When Si2CGe [Pmn21] (+0.75% biaxial strain in the (001) plane) is calculated with PBE, the density of electronic states g(E) within roughly 0.2 eV on either side of the Fermi level is 0.122 states/eV per atom.
In experiments on BiFeO3 (perovskite), the saturation moment per atom is 0.01 μB (in a saturating field, 5 K, weak ferromagnetism of canted antiferromagnet, epitaxial film, SQUID magnetometry). We ran WC on rhombohedral bismuth ferrite (BiFeO3) [R3c] (P = 5 GPa) and found that its magnetic moment is 0.0 Bohr magnetons per atom.
We ran PBEsol on rhombohedral magnesium silicon arsenide (MgSiAs2) [R-3m] (+2% (0001) biaxial strain) and found that its density of electronic states g(E) within roughly 0.2 eV on either side of the Fermi level is 0.468 states/eV per atom, its mean carrier speed at the Fermi energy is 5.923 10⁵ m/s, its strain energy is 7.122 meV per atom and its ⟨σ_∥⟩ (tension positive) is 2.866 GPa.
We ran PBEsol on rhombohedral ordered Hf0.2Zr0.8O2 [R-3m] (P = 10 GPa) and found that its average volume per atom is 10 Å^3/atom.
We ran PBE on NiAgSi4 [P4/mmm] (at 6 GPa) and found that its average volume per atom is 15 Å^3/atom.
When NiW3 [Fm-3m] is calculated with EAM (force field), the polycrystalline shear modulus in the Voigt-Reuss-Hill approximation is 116.9 GPa, the E_VRH is 301.3 GPa, the C11 is 368.9 GPa, the C12 is 171.7 GPa, the C44 is 131.0 GPa and the ν_VRH is 0.288.
We ran PET-MAD-S 1.6 (machine-learned potential) on orthorhombic Mo4IrPt3 [Pmm2] (-2.25% (001) biaxial strain) and found that its strain energy is 26.79 meV per atom and its ⟨σ_∥⟩ (tension positive) is -13.34 GPa.
We ran r2SCAN on LuV3O9 [P21/m] and found that its magnetic moment is 0.0 Bohr magnetons per atom.
Experimentally, unstrained AgAl (R-3m) has a volume of 17.18 Å³/atom (diffraction). When hexagonal AgAl [P-6m2] (-2% (0001) biaxial strain) is calculated with TPSS, the average volume per atom is 16 Å^3/atom.
When orthorhombic VReO3F2 [Cmcm] is calculated with r2SCAN, the max. atomic spin moment m_s is 2.370 μ_B.
When cubic K2MgSnO4 [F-43m] is calculated with MACE-MPA-0 (machine-learned potential) (remark: without LO-TO splitting), the highest-frequency Γ mode without LO–TO splitting is 814 cm-1.
We ran r2SCAN on orthorhombic silicon carbide (SiC) [Pmma] (P = 2 GPa) and found that its maximum distance from C to its first-shell neighbors is 1.566 angstrom and its relative volume change is -1.008 %.
We ran PBE+U on orthorhombic Ag3VF8 [Cmcm] and found that its average volume per atom is 16 Å^3/atom.
When monoclinic ordered Ba0.5Ca0.5SnO3 [Pm] is calculated with PBEsol, the ⟨d_NN⟩ (Sn site, 6-fold coordination) is 2.051 angstrom.
We ran PET-OMAD-S (machine-learned potential) on orthorhombic InBPAs [Pmm2] and found that its formation energy from the elements is 0.1 eV atom⁻¹.
We ran PBE on orthorhombic CuFeH4 [Cmmm] and found that its magnetic moment is 0.3 Bohr magnetons per atom.